## AgCdGaSe3 in Cm, on the lattice of AgCdInSe3
PET-OMat-S (machine-learned potential) results
remark: without LO-TO splitting
highest phonon wavenumber at q = 0 (without LO–TO splitting): 224 cm⁻¹

## AuRhO2 in #166
HLE17 results
computed minimum direct band gap: 1.556 eV

## Ca2MgTe3 in P-3m1
SCAN+rVV10 results
volume: 30.1 Å^3/atom

## SnGe5 in #156, external pressure of 1.5 GPa
GFN1-xTB (tight binding) results
remark: without LO-TO splitting
highest phonon wavenumber at q = 0 (without LO–TO splitting): 258 cm⁻¹

## CsCaI3 in Cmcm
HSE results
computed minimum direct band gap: 4.686 eV
harmonic mean of the directional hole effective masses: 0.997 m0
modulus of rigidity (Hill average): 6.67 GPa
Young's modulus (Voigt–Reuss–Hill average): 17.14 GPa
Poisson's ratio from the Hill-averaged bulk and shear moduli: 0.284
longitudinal sound velocity vl (polycrystalline): 2.342 km/s

## As2SSe2 in R-3m
rVV10 results
remark: without LO-TO splitting
highest phonon wavenumber at q = 0 (without LO–TO splitting): 246 cm⁻¹

## cubic perovskite SrGeO3
MACE-MPA-0 (machine-learned potential) results
volume: 11.4 Å^3/atom
observed: SrGeO3 (C2/c): volume 15.91 Å³/atom (293 K, diffraction)

## RuRhInSn in F-43m
GGA-PBEsol results
K0: 182 GPa

## GaAl7N4Sb4 in #160
HSE results
formation enthalpy: -0.49 eV/atom

## Zr2TiNbGe2 in #115
r²SCAN results
volume: 18.4 Å^3/atom

## Ag2ZnGeS3Se in #8
GGA-PBEsol results
remark: without LO-TO splitting
highest phonon wavenumber at q = 0 (without LO–TO splitting): 360 cm⁻¹

## Ag2PbCdCl6 in #146
GGA-PBEsol results
volume: 25.0 Å^3/atom

## Sr2IrRuFe2Ge4 in C222
GGA-PBEsol results
volume: 18.0 Å^3/atom

## delafossite LaCuO2, uniaxial [11-20] strain of +2%
HSE results
volume: 18.2 Å^3/atom
observed: unstrained LaCuO2 (R-3m): volume 18.10 Å³/atom (diffraction)

## Zr3Zn2In in P4/mmm
PET-OMAD-S (machine-learned potential) results
volume: 18.9 Å^3/atom

## Cu2CdSiO4 in #12
PBE0 results
θD from the mean sound velocity: 434.5 K

## ordered Ta0.25Nb0.75S2 in #160
r2SCAN+D3(BJ) results
D_calc: 5.088 g/cc
nearest-neighbor distance averaged over all atoms: 2.455 angstrom
unit-cell edge length a: 6.667 angstrom
c-axis length: 18.21 angstrom
mean bond length between the Ta site and its 6 nearest neighbours: 2.462 angstrom

## T′-phase La2CuO4, ε_biax = -0.75% in the (100) plane
CHGNet 0.3.0 (machine-learned potential) results
remark: without LO-TO splitting
highest phonon wavenumber at q = 0 (without LO–TO splitting): 430 cm⁻¹
observed: unstrained La2CuO4 (Cmce): highest zone-centre phonon 684 cm⁻¹ (10 K, infrared reflectance with Kramers-Kronig analysis)

## Ce2Co2Si3Ge3 in C2
r²SCAN results
volume: 16.8 Å^3/atom

## Sc2BiGaO in #123
HSE results
near-Fermi-level density of states (DOS, window half-width ≈ 0.4 eV): 0.497 states/eV per atom
maximum phonon frequency at Γ (simulation cell): 458.9 cm⁻¹

## WPd3 in #139, +2% strain along the [110] axis, no transverse cell relaxation
GGA-PBEsol results
remark: without LO-TO splitting
highest phonon wavenumber at q = 0 (without LO–TO splitting): 229 cm⁻¹

## 4H-ZnS, +2% strain along the [11-20] axis, no transverse cell relaxation
HSE results
computed minimum direct band gap: 3.316 eV
observed: unstrained ZnS (4H, P63mc): band gap 3.85 eV

## Hf2TiSiO8 in #35
r²SCAN results
computed minimum direct band gap: 2.570 eV

## GaCl3 in P-1, at 3 GPa
HSE06+D3 results
computed bandgap: 5.28 eV